We ran rev-vdW-DF2 on Pt$_2$AgAu (No. 10) (biaxial ε$_∥$ = +2%, (001) plane) and found that its near-Fermi-level density of states (DOS, window half-width ≈ 0.2 eV) is 0.584 states/eV per atom, its ⟨v$_F$⟩ is 5.287 10⁵ m/s and its mean in-plane normal stress in the tension-positive convention is 5.556 GPa.
We ran DFT (LDA) on In$_7$SnPb (No. 149) and found that its near-Fermi-level density of states (DOS, window half-width ≈ 0.4 eV) is 0.433 states/eV per atom, its maximum phonon frequency at Γ (simulation cell) is 106.8 cm⁻¹ and its mixing energy relative to In$_7$Sn$_2$ and In$_7$Pb$_2$ in the P-31m structure is 0.804 meV atom⁻¹.
When HfNi$_5$Al$_4$ (No. 123) is calculated with MACE-MPA-0 (machine-learned potential), the stiffness matrix element C44 is 94.28 GPa, the Poisson's ratio ν$_H$ in the Hill approximation is 0.320, the polycrystalline longitudinal sound velocity is 5.769 km s⁻¹, the v$_t$ (polycrystal) is 2.967 km s⁻¹ and the Θ$_D$ (elastic) is 423.0 K.
We ran hybrid DFT (HSE06) on SrGeF$_6$ (No. 225) and found that its average volume per atom is 18.7 Å³/atom.
We ran r2SCAN+rVV10 on rhombohedral graphite (C) (-1% uniaxial strain parallel to [11-20]) and found that its lowest zone-centre optic mode frequency (negative when imaginary) is 881.3 cm⁻¹.
When VPt$_5$ (No. 123) is calculated with MACE-MPA-0 (machine-learned potential), the lowest zone-centre optic mode frequency (negative when imaginary) is 44.80 cm⁻¹.
We ran DFT-PBEsol on KRbLaYTe$_2$S$_2$ (No. 10) (remark: doubtful: the cell and its end members may not have kept one structure) and found that its mixing energy relative to KRbLaYTe$_4$ and KRbLaYS$_4$ in the P2/m structure is 39.81 meV atom⁻¹.
We ran mBEEF on Mg$_3$Zn$_2$Te$_5$ (No. 119) (+2.25% uniaxial strain parallel to [001]) and found that its average volume per atom is 32.0 Å³/atom.
We ran GFN1-xTB (tight binding) on Al4Ga4P3As4Sb (Pm) and found that its bulk modulus K is 65 GPa.
When TaNbMn$_2$ (No. 123) is calculated with vdW-DF, the average volume per atom is 14.8 Å³/atom.
We ran DFT (r2SCAN) on CsNdS$_2$ (No. 194) (biaxial ε$_∥$ = -3%, (0001) plane) and found that its largest on-site spin moment is 2.998 Bohr magnetons, its strain energy per atom is 15.47 meV atom⁻¹ and its mean in-plane normal stress in the tension-positive convention is -2.744 GPa.
When Sc$_4$HfRu (No. 123) is calculated with DFT (LDA), the average volume per atom is 20.2 Å³/atom.
We ran DFT (r2SCAN) on SnZrGe2O7 (C2) and found that its calculated smallest direct gap is 3.405 eV.
We ran DFT-PBEsol on Ni$_2$P (No. 140) (under 8 GPa pressure) and found that its near-Fermi-level density of states (DOS, window half-width ≈ 0.2 eV) is 0.683 states/eV per atom.
When α-quartz GeO2 (P3121) (+0.8% uniaxial strain along [1-100]) is calculated with rigid-ion Morse (force field), the average volume per atom is 16.8 Å³/atom. Experimentally, unstrained GeO2 (P3221) has a volume of 13.53 Å³/atom (diffraction).
We ran rev-vdW-DF2 on CdCo3O4 (P-4m2) (remark: not the ground state) and found that its calculated band-gap energy is 0.00 eV.
We ran r2SCAN+rVV10 on ZrNb$_2$Te$_6$ (No. 162) and found that its E$_f$ is -0.67 eV/atom.
When Y$_2$In$_2$BN$_5$ (No. 166) is calculated with r2SCAN+rVV10, the calculated smallest direct gap is 1.042 eV.
We ran DFT (r2SCAN) on VRh$_4$ (No. 87) (remark: without LO-TO splitting) and found that its ω$_{max}$(Γ) is 232 cm⁻¹.
When Rh$_5$Au (No. 123) (using the Pt$_5$Au cell parameters) is calculated with DFT-PBEsol, the near-Fermi-level density of states (DOS, window half-width ≈ 0.2 eV) is 1.582 states/eV per atom.
When Cd4LaY (F-43m) is calculated with DFT-PBEsol, the near-Fermi-level density of states (DOS, window half-width ≈ 0.2 eV) is 0.886 states/eV per atom, the Hill-averaged shear modulus G$_H$ is 30.85 GPa, the Young's modulus (Voigt–Reuss–Hill average) is 79.66 GPa, the stiffness matrix element C11 is 100.3 GPa, the stiffness matrix element C12 is 45.07 GPa and the stiffness matrix element C44 is 33.22 GPa.
We ran DFT (LDA) on Cd$_2$Zn$_3$S$_3$Se$_2$ (No. 44) (biaxial ε$_∥$ = +3%, (010) plane) and found that its average volume per atom is 22.9 Å³/atom.
We ran PET-OMat-S (machine-learned potential) on NaAgLiRhH$_6$ (No. 156) and found that its E$_f$ is -0.23 eV/atom.
We ran MS-PBEl on Cs2POF5 (I4mm) (remark: doubtful) and found that its reciprocal of the direction-averaged inverse hole effective mass is 5.130 m0.